We ran PBE+U on MnTl2C2O6 (R-3, rhombohedral) and found that its length of lattice vector a is 5.111 Å and its cell parameter along the c axis is 25.30 Å.
When GeSe2 (I-42d, tetragonal) is calculated with DFT (PBE), the length of lattice vector a is 6.066 Å, the cell parameter along the c axis is 9.651 Å, the mass per unit volume is 4.312 g/cm^3 and the average nearest-neighbor distance is 2.402 Å. As measured, it has a = 5.731, c = 9.691 Å (powder X-ray diffraction). As measured, GeSe2 (amorphous) has a density of 4.16 g/cm³ (293 K).
We ran DFT (PBE) on Mn2CaSb2 (P-3m1, trigonal) (at 2 GPa) and found that its length of lattice vector a is 4.394 Å, its cell parameter along the c axis is 7.365 Å, its mass per unit volume is 5.306 g/cm^3, its average nearest-neighbor distance is 2.731 Å, its min. Mn–1NN distance is 2.624 Å and its longest Mn–X distance (X = first-shell neighbor) is 3.025 Å. In the lab, Mn2CaSb2 (P-3m1) at ambient pressure shows a = 4.52, c = 7.456 Å (single crystal, 120 K, single-crystal XRD).
We ran DFT (PBE) on Zr2SrBaO6 (P4/mmm, tetragonal) and found that its length of lattice vector a is 4.205 Å, its cell parameter along the c axis is 8.410 Å, its mass per unit volume is 5.621 g/cm^3 and its average nearest-neighbor distance is 2.267 Å.
When B-type Sc2O3 (C2/m, monoclinic) (+1.5% uniaxial strain along [001]) is calculated with DFT (PBEsol), the length of lattice vector a is 13.10 Å, the unit cell dimension b is 3.181 Å, the cell parameter along the c axis is 8.095 Å, the mass per unit volume is 4.146 g/cm^3, the average nearest-neighbor distance is 2.067 Å and the min. O–1NN distance is 2.028 Å. Measurements on unstrained Sc2O3 (monoclinic, C2/m) find a density of 4.163 g/cm³.
When ReWO6 (Pmma, orthorhombic) is calculated with DFT (PBEsol), the length of lattice vector a is 5.333 Å, the unit cell dimension b is 3.773 Å, the cell parameter along the c axis is 10.67 Å, the mass per unit volume is 7.208 g/cm^3, the average nearest-neighbor distance is 1.877 Å and the min. W–1NN distance is 1.887 Å.
We ran r2SCAN meta-GGA on Na2SrGeS4 (I-42m) and found that its length of lattice vector a is 7.151 Å, its cell parameter along the c axis is 7.508 Å, its mass per unit volume is 2.893 g/cm^3, its average nearest-neighbor distance is 2.448 Å, its min. Ge–1NN distance is 2.222 Å and its longest Ge–X distance (X = first-shell neighbor) is 2.222 Å. Measurements on Na2SrGeS4 (trigonal, R3c) find a density of 2.998 g/cm³ (calculated from X-ray cell).
When Sr3CdIrO6 (R-3c) (+0.8% biaxial strain in the (0001) plane) is calculated with DFT-LDA, the length of lattice vector a is 9.485 Å, the cell parameter along the c axis is 11.52 Å, the mass per unit volume is 7.368 g/cm^3, the average nearest-neighbor distance is 2.164 Å, the min. O–1NN distance is 2.005 Å and the longest O–X distance (X = first-shell neighbor) is 2.005 Å. As measured, unstrained Sr3CdIrO6 (R-3c) has a = 9.657 Å (powder).
We ran DFT (PBEsol) on TiSnPb2O6 (P4/mmm, tetragonal) and found that its length of lattice vector a is 4.009 Å, its cell parameter along the c axis is 7.962 Å, its mass per unit volume is 8.787 g/cm^3 and its average nearest-neighbor distance is 2.130 Å.
We ran r2SCAN meta-GGA on Bi4AsO4I (C2/m, monoclinic) (-0.75% uniaxial strain along [001]) and found that its length of lattice vector a is 13.03 Å, its unit cell dimension b is 3.925 Å, its cell parameter along the c axis is 8.192 Å, its mass per unit volume is 9.022 g/cm^3, its average nearest-neighbor distance is 2.425 Å and its min. Bi–1NN distance is 2.196 Å.
We ran DFT-LDA on SnPb4S3Te2 (I4mm, tetragonal) (+1.5% biaxial strain in the (001) plane) and found that its length of lattice vector a is 4.365 Å, its cell parameter along the c axis is 30.07 Å, its mass per unit volume is 7.529 g/cm^3, its average nearest-neighbor distance is 2.893 Å, its min. Pb–1NN distance is 2.835 Å and its longest Pb–X distance (X = first-shell neighbor) is 3.337 Å.
When Ni3CoFe3 (Cm, monoclinic) is calculated with DFT (PBEsol), the length of lattice vector a is 7.875 Å, the unit cell dimension b is 3.485 Å, the cell parameter along the c axis is 5.529 Å, the mass per unit volume is 8.889 g/cm^3, the average nearest-neighbor distance is 2.444 Å and the cell angle beta (conventional cell) is 97.64 deg.
We ran DFT-LDA on SnZnO3 (C2/m, monoclinic) and found that its length of lattice vector a is 12.73 Å, its unit cell dimension b is 3.216 Å, its cell parameter along the c axis is 5.984 Å, its mass per unit volume is 6.485 g/cm^3, its average nearest-neighbor distance is 1.939 Å and its cell angle beta (conventional cell) is 103.9 deg.
We ran rev-vdW-DF2 on Ge2BiGaTe5 (R3m, rhombohedral) (at 3 GPa) and found that its length of lattice vector a is 4.096 Å, its cell parameter along the c axis is 50.95 Å, its mass per unit volume is 7.145 g/cm^3, its average nearest-neighbor distance is 2.873 Å and its mean bond length between the Ga site and its 6 nearest neighbours is 2.883 Å.
We ran DFT-LDA on Cu2NI (I-4m2) (at 8 GPa) and found that its length of lattice vector a is 3.474 Å, its cell parameter along the c axis is 11.55 Å, its mass per unit volume is 6.386 g/cm^3, its average nearest-neighbor distance is 1.959 Å, its min. I–1NN distance is 2.494 Å and its longest I–X distance (X = first-shell neighbor) is 2.494 Å.
When Al3In3Ag2Co2 (Pm, monoclinic) is calculated with DFT (PBEsol), the length of lattice vector a is 5.280 Å, the unit cell dimension b is 4.174 Å, the cell parameter along the c axis is 7.866 Å, the mass per unit volume is 7.270 g/cm^3, the average nearest-neighbor distance is 2.506 Å and the cell angle beta (conventional cell) is 90.11 deg.